First-principles data

[DSH] hexagonal Li₁₀N₃Br [P6̄m2], +1% biaxial strain in the (0001) plane: calculated E_g (direct) = 3.554 eV
[PET-MAD-S 1.6 (machine-learned potential)] RbSrH2F [P4/mmm], on the lattice of RbCaH2F (remark: without LO-TO splitting): highest-frequency Γ mode without LO–TO splitting = 1458 cm-1
[PET-OMAD-S (machine-learned potential)] cubic Li₃PTe₄ [P4̄3m]: K_0 = 8 GPa
[HSE] orthorhombic As₄Se₃O₄ [Amm2]: calculated band gap E_g = 0.0 eV
[TASK] monoclinic W₃Te₅S [Cm]: calculated band gap E_g = 1.2 eV
[mBJ] monoclinic BeCdZn₂Se₄ [Cm]: hole effective mass (harmonic mean over directions) = 0.493 mₑ
[HSE] orthorhombic Mn₂FeNi [Pmm2]: polycrystalline transverse sound velocity = 3.846 km/s, Debye temperature (elastic) = 593.8 K
[r²SCAN] rhombohedral CdZn₃SeTe₃ [R3m], at 2 GPa: V/N = 28 Å³ per atom
[GGA-PBEsol] TiNiPd2 [P4/mmm]: formation energy = -0.6 eV/atom
[GGA-PBEsol] hexagonal TaZn₅ [P6̄2m]: K_0 = 122 GPa
[GGA-PBEsol] Sc3Co6In2Ga [C2/m]: V/N = 14 Å³ per atom
[r²SCAN] BaZnO2 [Cmcm], -1% biaxial strain in the (010) plane: V/N = 15 Å³ per atom [observed: unstrained BaZnO2 (P3121): volume = 17.00 Å³/atom (diffraction)]